According to PBE, Ta2O5 (No. 59) ((001) biaxial strain, ε = -1.5%) has a calculated minimum direct band gap of 3.194 eV. Experiment gives unstrained Ta2O5 (Amm2) a band gap of 4.0 eV (powder, diffuse reflectance).

According to SevenNet-0 (machine-learned potential), SnV6Ge (No. 200) (remark: without LO-TO splitting) has a highest-frequency Γ mode without LO–TO splitting of 224 cm^-1.

According to PBEsol, In2AlP3 (P3m1) has an elastic Debye temperature θD of 342.2 K.

At the PBE level, filled skutterudite Fe4LaSb12 shows a calculated density of 7.783 g/cm³, a mean NN distance of 2.609 Å, a unit-cell edge length a of 9.197 Å and an average of the 4 shortest interatomic distances from the Sb site of 2.786 Å. In experiments on Fe4LaSb12 (Im-3), a = 9.139 Å (filled skutterudite).

According to PBEsol, an ultrathin sheet of Ti2ZrHf2S10 (εyy = +1%, other strain components zero, y in-plane and ⊥ shortest lattice vector) has a reciprocal of the direction-averaged inverse hole effective mass of 0.194 m0, an energy relative to the unstrained structure of 0.675 meV per atom and a uniaxial stress (tension positive) of 0.798 N/m.

At the revPBE level, NiS (Fm-3m) (-0.5% biaxial strain in the (001) plane) shows a DOS(EF) of 0.723 states/eV per atom, a mean carrier speed at the Fermi energy of 6.413 10⁵ m/s, an energy relative to the unstrained structure of 0.389 meV per atom and an average in-plane stress (σxx + σyy)/2 (tensile > 0) of -1.362 GPa.

At the GFN1-xTB (tight binding) level, beta-Si3N4 (No. 176) (uniaxial [1-100] strain of -3%) shows a lowest optical phonon frequency at Γ (imaginary shown as negative) of 137.8 cm^-1.

At the PBE level, monoclinic WP2 (at p = 4.5 GPa) shows a cell volume per atom of 15 A^3/atom. In experiments on WP2 (C2/m) at ambient pressure, the volume is 14.60 Å³/atom (diffraction).

At the PBEsol level, Ga3LuO6 (No. 8) (remark: doubtful: it relaxed to a cell whose proportions differ from the given one's by over 8%) shows a vt (polycrystal) of 3.225 km/s and an elastic Debye temperature θD of 466.8 K.

According to PBE, B4 MgO has a unit-cell edge length a of 3.312 Å, a lattice constant c of 5.112 Å, a calculated density of 2.756 g/cm³, a mean NN distance of 1.990 Å, a minimum first-shell distance around O of 1.990 Å and a longest center-to-vertex distance in the O coordination polyhedron of 2.005 Å. In the lab, MgO (periclase, Fm-3m) shows a density of 3.6 g/cm³ (298 K).

According to PBEsol, MnSnO3 (R3c) (+2% biaxial strain in the (0001) plane, other dimensions held) has a mean NN distance of 2.090 Å, a minimum first-shell distance around Sn of 2.087 Å and a longest center-to-vertex distance in the Sn coordination polyhedron of 2.157 Å.

At the GLLB-SC level, SnGe2S3 (No. 8) (remark: doubtful) shows a CBM effective mass of 0.28 m0.

According to PET-OMat-S (machine-learned potential), Cd4SeS3 (No. 221) has a cell volume per atom of 22 A^3/atom.

At the PBE level, Mg4Se3S (No. 221) (under +2.4% shear between [001] and [110]) (remark: without LO-TO splitting) shows a highest-frequency Γ mode without LO–TO splitting of 229 cm^-1.

According to PBEsol, Zr2SnBaO6 (No. 123) (in the unit cell of PbSnZr2O6) has a calculated band-gap energy of 3.1 eV.

At the PBE level, FeO (Fm-3m) (+1% biaxial strain in the (001) plane, other dimensions held) shows an electronic density of states near the Fermi level (within about 0.2 eV) of 0.647 states/eV per atom, a mean carrier speed at the Fermi energy of 3.131 10⁵ m/s, a near-EF spin polarization of -98.35 % and a largest single-site spin moment (m_max) of 3.579 μB. When FeO (Fm-3m) is measured, the ordered moment is 4.03 μB (for Fe, for the composition Fe₀.₉₉O, at 8 K, by neutron diffraction, on a powder).

According to PBE, an ultrathin sheet of SnTiS4 (remark: doubtful) has a WF of 6.3 eV.

At the PBEsol level, fluorite-type LaH2 (Fm-3m) shows an electronic density of states near the Fermi level (within about 0.2 eV) of 0.314 states/eV per atom, a mean carrier speed at the Fermi energy of 5.124 10⁵ m/s, an arithmetic mean of the Voigt and Reuss shear moduli of 32.66 GPa, a Young's modulus E in the Hill approximation of 84.27 GPa, a single-crystal elastic constant C11 of 91.59 GPa and a single-crystal elastic constant C12 of 54.68 GPa.

According to PBE, B2 TlCa has a unit-cell edge length a of 3.904 Å, a calculated density of 6.820 g/cm³, a mean NN distance of 3.381 Å, a minimum first-shell distance around Ca of 3.381 Å and a longest center-to-vertex distance in the Ca coordination polyhedron of 3.381 Å. In the lab, it shows a = 3.852 Å (B2).

According to PBEsol, PbSnSeTe (No. 6) has a cell volume per atom of 30 A^3/atom.

At the PBE+D3(BJ) level, GaAuF4 (No. 65) (remark: doubtful: the gap is so narrow that the bands may be inverted) shows a CBM effective mass of 0.61 m0.

According to r2SCAN, SnTiHfSiO8 (No. 119) (at p = 8 GPa) has a cell volume per atom of 11 A^3/atom.

According to PBEsol, SrMgS2 (P4/mmm) (on the lattice of SrMgSe2) has a reciprocal of the direction-averaged inverse hole effective mass of 0.442 m0.

According to modified Tersoff (force field), hexagonal diamond Si (P63/mmc) (+0.5% uniaxial strain along [1-100]) has a cell volume per atom of 20 A^3/atom. Experimentally, unstrained Si (Fd-3m) has a volume of 20.02 Å³/atom (298 K, diffraction).